DFT results

formula; space group; system; method; remark; highest optical phonon frequency at Γ [cm⁻¹]; lab value
Ga2Li; No. 191; -; PET-MAD-S 1.6 (machine-learned potential); without LO-TO splitting; 269; -
InAlAsBi; No. 160; at the lattice parameters of InAlAsSb; DFT (PBE); without LO-TO splitting; 347; -
TaAl; P4/mmm; -; DFT (PBEsol); without LO-TO splitting; 303; -
low quartz (silicon dioxide); -; biaxially strained by +2% in the (0001) plane; BKS (force field); without LO-TO splitting; 1227; unstrained SiO2 (P3221): highest zone-centre phonon 1157 cm⁻¹ (1.5 K, infrared reflectivity fit)
HfGeO4 (hafnium germanate); No. 125; -; MACE-MPA-0 (machine-learned potential); without LO-TO splitting; 757; -
tetragonal zirconium dioxide; -; uniaxial strain ε = +1.6% along [100]; DFT (PBEsol); without LO-TO splitting; 640; unstrained ZrO2 (tetragonal, P42/nmc): highest zone-centre phonon 648 cm⁻¹ (powder, Raman spectroscopy)
In3P2As; No. 156; -; DFT (LDA); without LO-TO splitting; 330; -
ZrCdCSe; No. 156; -; DFT (PBE); without LO-TO splitting; 736; -
ScAlGa2N4; R3m; -0.8% biaxial strain in the (0001) plane; DFT (PBE); without LO-TO splitting; 700; -
NiCo3Fe4; No. 229; -; EAM (force field); without LO-TO splitting; 319; -
NaLiSO; P3m1; -; SevenNet-0 (machine-learned potential); without LO-TO splitting; 881; -
SnPbAu4P4; No. 38; -; PET-OMat-S (machine-learned potential); without LO-TO splitting; 485; -
spinel cadmium chromium sulfide; -; -; DFT (PBEsol); without LO-TO splitting; 382; highest zone-centre phonon 396 cm⁻¹ (cubic spinel, single crystal, Raman scattering)
HfSTe; -; freestanding sheet, isotropic in-plane strain of -1.2%; DFT (PBE); without LO-TO splitting; 292; -
GaP; F-43m; on the lattice of InP; DFT (LDA); without LO-TO splitting; 269; unstrained GaP (zinc blende, F-43m): highest zone-centre phonon 367 cm⁻¹ (Raman spectroscopy)
Zr3Si3N8; No. 174; -; DFT (PBE); without LO-TO splitting; 932; -
Al3Cu; No. 12; uniaxial strain ε = -1.2% along [100]; DFT (PBEsol); without LO-TO splitting; 370; -
HfTiN2; P-6m2; -; optB88-vdW; without LO-TO splitting; 660; -
BaLi4Se2I2; No. 123; -; PBE+D3; without LO-TO splitting; 374; -
K2ClBr; R-3m; +2.25% biaxial strain in the (0001) plane; PET-OMat-S (machine-learned potential); without LO-TO splitting; 132; -
Au2Sc; No. 227; -; DFT (LDA); without LO-TO splitting; 268; -
SnGeO4; I-4m2; +1.2% uniaxial strain along [001]; DFT (r2SCAN); without LO-TO splitting; 821; -
CuBa2S3; No. 174; -; SevenNet-0 (machine-learned potential); without LO-TO splitting; 327; -
ScSbI6; -; freestanding sheet; DFT (PBEsol); without LO-TO splitting; 232; -